Formula  Symmetry  Case  Functional  Remark  Result  lab value
defect stannite HgIn2Te4  -  -  DFT-r2SCAN  -  elastic constant C33 36.5 GPa; elastic constant C44 17.6 GPa; elastic constant C66 24.7 GPa  C33 44.7 GPa (defect stannite, single crystal, 77 K or room temperature, ultrasonic pulse superposition), C44 21.4 GPa (defect stannite, single crystal, 77 K, ultrasonic), C66 24.1 GPa (defect stannite, single crystal, 77 K or room temperature, ultrasonic pulse superposition)
Li2ZrF6  P-31m  -  LAK  -  volume 10.9 Å³ per atom  volume 11.12 Å³/atom (diffraction)
rhombohedral B4C  -  -  HSE06+D3  -  formation energy -0.03 eV per atom  formation enthalpy -72 kJ/mol
CaSi2B2O8  Pnma  -  PBE0  -  computed band gap 8.41 eV  -
Cr2O3  R-3c  -  PBE+U  -  isotropic shear modulus 109 GPa; isotropic Young's modulus 277 GPa; isotropic Poisson's ratio 0.275; elastic constant C11 332 GPa; elastic constant C12 135 GPa; elastic constant C13 150 GPa  shear modulus 129 GPa, Young's modulus 314 GPa (experimental value quoted through Pina et al.), Poisson's ratio 0.266 (isotropic average of measured elastic constants), C11 374 GPa (eskolaite, 298 K), C12 148 GPa (eskolaite, 298 K), C13 175 GPa (eskolaite, 298 K)
tistarite (Ti2O3)  -  -  rev-vdW-DF2  -  net magnetic moment 0.00 μB per atom  -
D022 TiAl3  I4/mmm, no. 139  -  revPBE+D3  -  formation energy -0.41 eV per atom  formation enthalpy -34 kcal/mol
hexagonal perovskite Ba5Ta4O15  -  -  revPBE+D3  -  computed band gap 3.17 eV  optical gap 3.97 eV (hexagonal layered perovskite, powder, 298 K, UV-vis diffuse reflectance)
ilmenite FeTiO3  -  -  DFT (LDA)  -  lattice constant a 4.966 Å; lattice constant c 13.698 Å  a = 5.088, c = 14.18 Å (ilmenite, 298 K, neutron diffraction)
Zn4Si2O7(OH)2·H2O  Imm2  -  vdW-DF3-opt2  -  lattice constant a 8.447 Å; lattice constant b 10.773 Å; lattice constant c 5.103 Å  a = 8.367, b = 10.73, c = 5.115 Å (diffraction, on the paper's own axes)
rhombohedral LiSn2As2  R-3m, no. 166  -  SCAN  -  volume 23.6 Å³ per atom  -
cubic Ag3PO4  P-43n, no. 218  -  LAK  -  formation energy -1.39 eV per atom  formation enthalpy -988.31 kJ/mol
green phase BaSm2CuO5  -  -  HSE06+D3  4f moments left out  spin moment of Cu 0.71 μB  -
BiCuOSe  P4/nmm  -  r²SCAN0  -  Debye temperature 269 K  Debye temperature 243 K (polycrystal, from elastic constants, from ultrasonic speeds of sound)
rutile ZnF2  P42/mnm, no. 136  -  optB88-vdW  -  isotropic shear modulus 33.8 GPa; isotropic Young's modulus 91.6 GPa; isotropic Poisson's ratio 0.357; elastic constant C11 121 GPa; elastic constant C12 96.8 GPa; elastic constant C13 88.5 GPa  shear modulus 39.37 GPa (rutile, 296 K, Hill average from single-crystal elastic constants, ultrasonic pulse), Poisson's ratio 0.334 (rutile, 296 K, Hill average from single-crystal elastic constants, ultrasonic pulse), C11 125.5 GPa, C12 91.8 GPa, C13 83 GPa
berthierite (FeSb2S4)  -  -  DFT-r2SCAN  -  volume 22.4 Å³ per atom  volume 21.77 Å³/atom (diffraction)
NaCl-type GdN  -  -  DFT (LDA)  -  formation energy -1.90 eV per atom  formation enthalpy -331 kJ/mol, or -1.72 eV/atom (rock salt)
orthorhombic K3SbS4  Cmc21, no. 36  -  DFT-PBE  the highest of several in any direction  LO phonon at Γ 371 cm⁻¹  -
half-Heusler DyNiSb  -  -  revPBE+D3  -  volume 20.2 Å³ per atom  volume 20.92 Å³/atom (diffraction)
cubic Rb2TeI6  -  -  revPBE+D3  -  volume 43.4 Å³ per atom  -
YbAgGe  P-62m  -  BLYP  -  spin moment of Yb 0.00 μB  ordered moment 1.62 μB (for Yb, neutron diffraction)
RbBa2P5O15  Pc  -  B3LYP  -  lattice constant a 8.838 Å; lattice constant b 7.459 Å; lattice constant c 14.184 Å; cell angle β 128.51 degrees  -
NbCo3  P63mc  -  rVV10  -  net magnetic moment 0.51 μB per atom  NbCo3 (C15, Fd-3m): saturation moment per atom 0.128 μB
orthorhombic YNiAl2  Cmcm, no. 63  -  DFT-r2SCAN  -  volume 17.7 Å³ per atom  -
trigonal SrCd2Sb2  P-3m1, no. 164  on the r2SCAN+rVV10 structure  G0W0@r²SCAN, plus r²SCAN's shift by spin-orbit coupling  -  computed least direct gap 0.55 eV  -
orthorhombic TiOBr  Pmmn, no. 59  -  r²SCAN+rVV10  -  formation energy -2.42 eV per atom  -
antifluorite Mg2Sn  Fm-3m  -  DFT-HSE06  -  elastic constant C33 86.5 GPa; elastic constant C44 37.7 GPa; elastic constant C66 37.7 GPa  C44 36.6 GPa (300 K)
cubic EuB6  Pm-3m, no. 221  -  LAK  -  elastic constant C33 449 GPa; elastic constant C44 73.2 GPa; elastic constant C66 73.2 GPa  C44 60 GPa (single crystal, 200 K, ultrasonic)
C14 ZrAl2  -  -  PET-MAD (a learned potential that was trained on r²SCAN), at its own relaxed structure and not DFT's  -  formation energy -0.62 eV per atom  formation enthalpy -168.9 kJ/mol, or -0.5835 eV/atom (C14 Laves, MgZn2 type (hP12), 298 K, solution calorimetry in liquid Al)
La3Te4  I-43d  -  optB88-vdW  -  volume 32.5 Å³ per atom  volume 31.79 Å³/atom (diffraction)
half-Heusler MnPtSn  -  -  r²SCAN0  -  volume 20.2 Å³ per atom  volume 20.47 Å³/atom (diffraction)
rhombohedral K3B6O10Cl  R3m, no. 160  -  DFT-r2SCAN  -  formation energy -2.56 eV per atom  -